DFT (LDA) gives Ni5Au (P4/mmm) a volume of 11 Å³/atom.

DFT-PBEsol gives NiPd<sub>5</sub>Fe<sub>6</sub> (Immm, no. 71) a magnetic moment of 1.6 μB/atom.

DFT-r2SCAN predicts that Zn<sub>4</sub>CdTe<sub>5</sub> (R-3m, no. 166) has a volume of 24 Å³/atom.

DFT-HSE06 predicts that Zr<sub>2</sub>HfInN<sub>4</sub> (P2/m, no. 10) has a lowest optical phonon at the zone centre (negative if imaginary) of 70.41 cm⁻¹.

mTASK gives Hf<sub>4</sub>CO<sub>2</sub>N (P4/mmm, no. 123) (fixed Ti<sub>4</sub>CO<sub>2</sub>N cell) a density of states within about 0.4 eV of the Fermi level of 0.252 states/eV per atom.

DFT (LDA) gives CS2 (P42/mnm) (at 1 GPa) (remark: without LO-TO splitting) a highest zone-center phonon of 1525 cm-1. Experiment gives CS2 (Cmce) at ambient pressure a highest zone-centre phonon of 1530 cm⁻¹ (ATR infrared).

DFT-HSE06 gives CdIn2SiO6 (R3) (+3% uniaxial strain along [0001]) a computed smallest direct gap of 2.869 eV.

rev-vdW-DF2 gives rhombohedral Bi2Se3 (R-3m) (-1.5% uniaxial strain along [1-100]) a volume of 29 Å³/atom. Measurements on unstrained Bi2Se3 (R-3m) find a volume of 28.38 Å³/atom (diffraction).

SCAN predicts that AlIn<sub>3</sub>Sr<sub>4</sub> (Pmm2, no. 25) (+3.6% [100]/[001] shear strain) has a density of states within about 0.2 eV of the Fermi level of 0.547 states/eV per atom.

PET-OMat-S (machine-learned potential) predicts that CoNi2Cu3Al6 (Pm) (+3% biaxial strain in the (001) plane) has an energy relative to the unstrained cell of 12.44 meV/atom and a mean in-plane stress, positive in tension of 5.308 GPa.

DFT-r2SCAN gives Pt<sub>4</sub>Pd (C2/m, no. 12) (+1% axial strain in the [010] direction) a density of states within about 0.2 eV of the Fermi level of 1.791 states/eV per atom, an energy relative to the unstrained cell of 0.718 meV/atom and a uniaxial stress, positive in tension of 1.324 GPa.

DFT-PBEsol gives CsKH2I4 (I422) (remark: doubtful) an electron effective mass of 0.31 m_e.

DFT-r2SCAN gives ZnPb<sub>2</sub>MgTe<sub>4</sub> (P3m1, no. 156) (fixed MgHg<sub>2</sub>ZnTe<sub>4</sub> cell) a mean distance to the nearest neighbour of 2.718 Å and a mean distance from the Pb site to its 4 nearest neighbours of 2.986 Å.

DFT-r2SCAN gives AlZnIr<sub>2</sub> (P4/mmm, no. 123) a density of 14.66 g/cm³ and a mean distance to the nearest neighbour of 2.598 Å.

DFT-PBEsol gives CsCdGaP2 (C2/m) a computed smallest direct gap of 0.494 eV.

DFT-r2SCAN predicts that AuCs<sub>3</sub>Ge<sub>4</sub> (Pmmn, no. 59) (remark: doubtful) has a hole mass (harmonic mean over directions) of 0.480 m_e.

MGGAC gives PbGe<sub>3</sub> (P-4m2, no. 115) (+1% equibiaxial strain in (110)) a density of states within about 0.2 eV of the Fermi level of 0.024 states/eV per atom.

r2SCAN+rVV10 gives La2NiAlO6 (R-3) a density of states within about 0.2 eV of the Fermi level of 0.287 states/eV per atom, a spin polarisation near the Fermi level of 100 % and a largest spin moment on one atom of 0.987 μB.

DFT-r2SCAN gives Fe<sub>2</sub>Y<sub>4</sub>Cd<sub>3</sub> (P2/m, no. 10) (ferromagnetic (010) planes stacked antiferromagnetically) a magnetic moment of 0.0 μB/atom.

HSE12+SOC predicts that Be<sub>2</sub>CsI<sub>5</sub> (C2, no. 5) (remark: without LO-TO splitting) has a highest zone-center phonon of 498 cm-1.

DFT-HSE06 predicts that AlO (Imm2, no. 44) has an elastic Debye temperature of 604.5 K.

PET-OMAD-S (machine-learned potential) predicts that Sc4AsTeSeS (P2/m) (remark: without LO-TO splitting) has a highest zone-center phonon of 345 cm-1.

DFT-HSE06 predicts that PdMnSb<sub>4</sub> (P2/m, no. 10) (FM configuration) has a density of states within about 0.4 eV of the Fermi level of 0.354 states/eV per atom, a spin polarisation near the Fermi level of 1.49 % and a largest spin moment on one atom of 3.135 μB.

DFT-HSE06 gives Ti<sub>3</sub>SiC (Cmcm, no. 63) a formation energy of -0.9 eV/atom.